DFT results

At the PBE level, LaCo₄B₄ (P4₂/n) shows a lattice constant a of 7.115 Å and a lattice constant c of 3.797 Å. Experiment gives LaCo4B4 (P42/n) a = 7.151, c = 3.811 Å (298 K).
At the PET-MAD-S 1.6+D3(BJ) (machine-learned potential) level, AlSb (F-43m) (-1.2% biaxial strain in the (001) plane) (remark: without LO-TO splitting) shows a highest zone-center phonon frequency of 314 cm-1. Experimentally, unstrained AlSb (F-43m) has a highest zone-centre phonon of 319 cm⁻¹ (infrared reststrahlen reflectivity).
According to PBEsol, ordered Sn₀.₃₇₅Ge₀.₆₂₅ (P3m1) (biaxially strained by -0.5% in the (0001) plane) has a strain normal to the (0001) plane of 0.205 %.
According to r2SCAN, CsCu₂Br₃ (Cmcm) (+1% strain along [010], no Poisson relaxation) has a calculated band gap of 1.89 eV. Experiment gives unstrained CsCu2Br3 (Cmcm) an optical gap of 3.89 eV (powder, photoluminescence excitation peak at room temperature).
At the PBEsol level, iron difluoride (FeF₂) (P4₂/mnm) (uniaxial strain ∥ [110]: +1%) (remark: not the ground state) shows a net magnetic moment of 1.33 μB/atom. In experiments on FeF2 (amorphous), the saturation moment per atom is 1.3 μB (film, approximate; saturated at high field, below 21 K, magnetization).
According to PBEsol, copper aluminium disulphide (CuAlS₂) (P6₃/mmc) (same cell size and shape as CuGaS₂) (remark: without LO-TO splitting) has a highest zone-center phonon frequency of 478 cm-1. In experiments on unstrained CuAlS2 (I-42d), the highest zone-centre phonon is 446 cm⁻¹ (single crystal, 300 K, Raman scattering).
According to vdW-DF-cx, ordered Hf₀.₂₅Zr₀.₇₅O₂ (Amm2) (biaxially strained by -2% in the (001) plane) (remark: doubtful) has a hole mass (harmonic mean over directions) of 1.229 m_e.
According to PBEsol, a 2D sheet of ZrVSe₂Te₂ has a net magnetic moment of 0.23 μB/atom.
According to PBEsol, Ta₂WGe₃ (Cmcm) has a formation energy of 0.28 eV/atom.
At the vdW-DF level, SnOS (P3m1) (same cell size and shape as PtOS) (remark: without LO-TO splitting) shows a highest zone-center phonon frequency of 412 cm-1.
At the GW (G0W0@PBE) level, ordered Ca₀.₅Sr₀.₅F₂ (R-3m) shows a calculated smallest direct gap of 10.45 eV.
According to LDA, marcasite-type ruthenium diantimonide has a bulk modulus of 131 GPa.